Simulation summary

| crystal | space group | case | theory | remark | bulk modulus [GPa] | experiment |
|---|---|---|---|---|---|---|
| RuCoSi2 | P4/mmm | - | MACE-MPA-0 (machine-learned potential) | - | 264 | - |
| cubic perovskite strontium zirconate | - | - | PBEsol | - | 165 | SrZrO3 (Pnma): bulk modulus 157 GPa (powder, quoted from McKnight et al. and Knight and Bull) |
| HfSiN2O | P21 | - | PBE | - | 94 | - |
| Cu4AlGa3O8 | P-3m1 | - | MACE-MPA-0 (machine-learned potential) | - | 143 | - |
| ordered Sn0.5Ge0.5S | R-3m | - | SevenNet-l3i5 (machine-learned potential) | - | 59 | - |
| monoclinic nickel diphosphide | - | - | PBEsol | doubtful | 134 | - |
| Hf3MoN4 | Cmmm | - | PET-MAD-S 1.6 (machine-learned potential) | - | 245 | - |
| B2 RuAl | Pm-3m | on the lattice of RuSi | LDA | - | 300 | unstrained RuAl (Pm-3m): bulk modulus 208 GPa |